First-principles data

1. As1 Ir1 Se1 (P2_13, No. 198): vdW-DF2 computed band gap 0.97 eV
2. Co3 Fe2 Ge1 (P-3m1, No. 164), -3% uniaxial strain along [0001]: HSE06 computed band gap 0.00 eV
3. Ni1 V5 (P2/m, No. 10): BEEF-vdW computed band gap 0.00 eV
4. Ag1 Au2 (I4/mmm, No. 139), on the lattice of Au2In: HSE06 computed band gap 0.00 eV
5. IO2F (Cc): LDA (remark: doubtful: it relaxed to a cell whose proportions differ from the given one's by over 8%) computed band gap 1.83 eV
6. Al1 Pt2 Rh1 (P4/mmm, No. 123): GGA-PBEsol computed band gap 0.00 eV
7. Ir7 Ru1 (Fm-3m, No. 225): HSE06 computed band gap 0.00 eV
8. Hf1 O6 Sc2 Sr1 (P-3m1, No. 164): DD-r2SCANH computed band gap 5.87 eV
9. Al3 Ga1 N6 Y2 (P-6m2, No. 187): GAM computed band gap 0.94 eV
10. BaPbTi2O6 (Pmm2): HSE06 computed band gap 3.47 eV
11. SrMgSb (I4/mmm), on the lattice of CaMgSb: SCAN computed band gap 0.00 eV
12. Cd2 Mg2 O5 Zn1 (Imm2, No. 44): HISS computed band gap 3.06 eV
13. Zr2Nb2AlGa (Cmcm): r²SCAN computed band gap 0.00 eV
14. 1T-HfS2 (P-3m1), +1.5% biaxial strain in the (0001) plane: B3PW91 computed band gap 2.43 eV [observed: unstrained HfS2 (1T octahedral layered, P-3m1): band gap = 1.96 eV]
15. Hg1 Se1 Te3 Zn3 (Pmm2, No. 25): HSE06 computed band gap 1.19 eV
16. 3R-TaSe2 (R3m): optB88-vdW computed band gap 0.00 eV [observed: band gap = 0 eV (a metal, no gap)]